When the neutral point defect V_Ge (site 2 of 2) in SnGe2Si3N8 (#6) (28-atom simulation cell) is calculated with DFT (r2SCAN), the total magnetization of the cell is 4 Bohr magnetons.
We ran r²SCAN+D3(BJ) on an isolated sheet of SnTe2 (#166) (1 monolayer) (remark: doubtful: this method may have relaxed the cell to another structure than the given one) and found that its formation energy from the elements is -0.09 eV atom⁻¹.
We ran DFT-PBEsol on a (100) slab of NaFe2Sb2 (#139) (5.2 Å thin film) and found that its total magnetic moment per atom is 0.92 μ_B/atom.
When Ru2Si (#62) is calculated with hybrid DFT (HSE06), the average DOS within approximately ±0.4 eV of the Fermi level is 0.506 states/eV per atom.
We ran DFT (r2SCAN) on the neutral point defect Sc_In (site 1 of 2) in ScInGaN3 (#5) (relative to the pure elements, supercell of 36 atoms) and found that its formation energy E_f is -4.46 eV.
We ran hybrid DFT (HSE06) on a (10-10) slab of BaPdO3 (#186) (14.7 Å thin film) and found that its average nearest-neighbor distance ⟨dNN⟩ is 2.134 Å, its vertical distance between the film's topmost and bottommost nuclei is 12.96 Å and its minimum distance between any two atoms is 1.981 Å.
We ran DFT-PBEsol on a (100) slab of HgSe (#31) (7.9 Å thin film) (remark: doubtful: a label or description may not fit the structure that was computed) and found that its electron affinity (EA) is 4.62 eV.
We ran hybrid DFT (HSE06) on a (100) slab of Ag2HgSI2 (#36) (6.8 Å thin film) and found that its average nearest-neighbor distance ⟨dNN⟩ is 2.564 Å, its vertical distance between the film's topmost and bottommost nuclei is 4.683 Å and its minimum distance between any two atoms is 2.431 Å.
When the (11-20) surface of Au2SnSb (R-3m) (8.1 Å film) is calculated with DFT-PBEsol, the surface energy per unit area is 0.71 J m⁻².
When Mg6PtAg2 (#164) is calculated with DFT (r2SCAN), the mean atomic volume is 18.6 Å³ per atom.
We ran HSE12s on a (11-20) slab of PbMn2O6 (#162) (4.9 Å thin film) (remark: not the ground state) and found that its largest atomic spin magnetic moment is 2.107 Bohr magnetons.
When a (001) slab of ScZr8 (#139) (8.8 Å thin film) is calculated with DFT-PBEsol, the average DOS within approximately ±0.2 eV of the Fermi level is 1.928 states/eV per atom.
We ran HSE06+D3(BJ) on the neutral point defect V_Cl in NbSe2ICl (#2) (relative to the pure elements, supercell of 30 atoms) (remark: doubtful: it includes the strain energy of another functional's geometry) and found that its formation energy E_f is 2.99 eV.
When the point defect Cr_In in PtIn2 (#225) (1/16 substitution) is calculated with TM (remark: doubtful: it includes the strain energy of another functional's geometry), the energy of substitution is 2.80 eV.
We ran DFT (r2SCAN) on Cd substituting for Zn in Hf4ZnN3 (P63/mmc) (1 in 6) and found that its average DOS within approximately ±0.4 eV of the Fermi level is 0.318 states/eV per atom.
We ran DFT-PBEsol on the (11-20) surface of MgYPd4Sn2 (R-3m) (11.5 Å film) and found that its average DOS within approximately ±0.2 eV of the Fermi level is 0.459 states/eV per atom.
Experimentally, Ga2Te5 (I4/m) has a smallest direct gap of 1.36 eV (film, optical absorption corrected for scattering). We ran HSE06+D3(BJ) on Ga2Te5 (#12) and found that its theoretical bandgap is 0.81 eV.
When a (110) slab of Cr2Rh3Zn (#123) (8.5 Å thin film) is calculated with DFT-PBEsol, the surface energy per unit area is 2.13 J m⁻².
When GeSi8C (Imm2) is calculated with DFT (r2SCAN), the average DOS within approximately ±0.4 eV of the Fermi level is 0.043 states/eV per atom.
When a (001) slab of Na2HgF4 (#12) (5.1 Å thin film) is calculated with hybrid DFT (HSE06), the theoretical min. direct gap is 4.525 eV.
When B2 VRu (#221) is calculated with revTPSS, the average DOS within approximately ±0.4 eV of the Fermi level is 1.606 states/eV per atom.
When a (001) slab of La2Sb (#62) (15.7 Å thin film) is calculated with DFT-PBEsol, the WF is 2.87 eV.
We ran DFT (r2SCAN) on Heusler FeCo2Ge (#225) (remark: doubtful) and found that its spin polarization around the Fermi energy is 23.89 %.
When the point defect Al_Ga (site 3 of 3) in LaGa3 (#12) (1/24 substitution) is calculated with DFT (r2SCAN), the lattice constant a is 11.52 Å, the b-axis lattice constant is 4.274 Å, the unit-cell edge length c is 7.305 Å, the average bond length at the dopant site (5 nearest neighbors) is 2.632 Å and the lattice volume change on a per-atom basis is 0.145 %.